{"formula": "Cd6S5Se", "sg": "P-4m2", "xc": "PBE+D3(BJ)", "elastic stiffness constant C13 [GPa]": 51.97, "elastic stiffness constant C33 [GPa]": 67.95, "elastic stiffness constant C44 [GPa]": 22.85, "Poisson's ratio (Hill)": 0.378, "aggregate compressional wave velocity V_P [km s⁻¹]": 3.995, "transverse acoustic velocity v_T in polycrystalline form [km s⁻¹]": 1.770}
{"formula": "In2AlP2As", "sg": "No. 119", "xc": "LDA", "elastic stiffness constant C13 [GPa]": 56.38, "elastic stiffness constant C33 [GPa]": 100.9, "elastic stiffness constant C44 [GPa]": 45.54, "Poisson's ratio (Hill)": 0.290, "empirically predicted hardness H_V [GPa]": 5.345, "aggregate compressional wave velocity V_P [km s⁻¹]": 5.126}
{"formula": "B2NP", "sg": "No. 156", "xc": "PBE", "elastic stiffness constant C13 [GPa]": 48.69, "elastic stiffness constant C33 [GPa]": 629.5, "elastic stiffness constant C44 [GPa]": 163.0}
{"formula": "BiSbSTe2", "sg": "No. 160", "xc": "LDA", "elastic stiffness constant C13 [GPa]": 42.37, "elastic stiffness constant C33 [GPa]": 75.98, "elastic stiffness constant C44 [GPa]": 50.89, "Poisson's ratio (Hill)": 0.266}
{"formula": "AlBAsSb", "sg": "No. 160", "xc": "PBE", "elastic stiffness constant C13 [GPa]": 32.20, "elastic stiffness constant C33 [GPa]": 179.9, "elastic stiffness constant C44 [GPa]": 43.63, "Poisson's ratio (Hill)": 0.219, "empirically predicted hardness H_V [GPa]": 8.001, "aggregate compressional wave velocity V_P [km s⁻¹]": 5.660}
{"formula": "WMoS2Se2", "sg": "No. 187", "xc": "GFN1-xTB (tight binding)", "elastic stiffness constant C13 [GPa]": 11.92, "elastic stiffness constant C33 [GPa]": 78.15, "elastic stiffness constant C44 [GPa]": 9.30, "Poisson's ratio (Hill)": 0.266}
{"formula": "wurtzite CdSe", "experiment": "C13 = 38.9 GPa (hexagonal, single crystal, 298 K), C33 = 84.3 GPa, C44 = 13.15 GPa (wurtzite, single crystal, 298 K, adiabatic), Poisson's ratio = 0.37, longitudinal speed of sound = 3.86 km/s (300 K), transverse speed of sound = 1.54 km/s (300 K)", "xc": "PBE", "elastic stiffness constant C13 [GPa]": 31.15, "elastic stiffness constant C33 [GPa]": 74.64, "elastic stiffness constant C44 [GPa]": 12.65, "Poisson's ratio (Hill)": 0.353, "aggregate compressional wave velocity V_P [km s⁻¹]": 3.500, "transverse acoustic velocity v_T in polycrystalline form [km s⁻¹]": 1.667}
{"formula": "VNbC2", "sg": "No. 123", "xc": "PBE", "elastic stiffness constant C13 [GPa]": 118.2, "elastic stiffness constant C33 [GPa]": 650.6, "elastic stiffness constant C44 [GPa]": 170.9, "Poisson's ratio (Hill)": 0.221, "aggregate compressional wave velocity V_P [km s⁻¹]": 9.140, "transverse acoustic velocity v_T in polycrystalline form [km s⁻¹]": 5.470}
{"formula": "Li2Be2CS", "sg": "No. 99", "xc": "PBE+D3(BJ)", "elastic stiffness constant C13 [GPa]": 30.97, "elastic stiffness constant C33 [GPa]": 173.8, "elastic stiffness constant C44 [GPa]": 44.81, "Poisson's ratio (Hill)": 0.216}
{"formula": "HfTiN2", "sg": "P4/mmm", "xc": "PBEsol", "elastic stiffness constant C13 [GPa]": 116.5, "elastic stiffness constant C33 [GPa]": 651.6, "elastic stiffness constant C44 [GPa]": 144.0, "Poisson's ratio (Hill)": 0.235, "aggregate compressional wave velocity V_P [km s⁻¹]": 7.302, "transverse acoustic velocity v_T in polycrystalline form [km s⁻¹]": 4.296}
{"formula": "GeSnS4", "sg": "I-4", "xc": "PBEsol", "elastic stiffness constant C13 [GPa]": 19.21, "elastic stiffness constant C33 [GPa]": 32.87, "elastic stiffness constant C44 [GPa]": 18.75, "Poisson's ratio (Hill)": 0.248, "aggregate compressional wave velocity V_P [km s⁻¹]": 2.953, "transverse acoustic velocity v_T in polycrystalline form [km s⁻¹]": 1.710}
{"formula": "Ag3IBr2", "sg": "No. 164", "xc": "RPBE", "elastic stiffness constant C13 [GPa]": 23.96, "elastic stiffness constant C33 [GPa]": 33.27, "elastic stiffness constant C44 [GPa]": 8.33}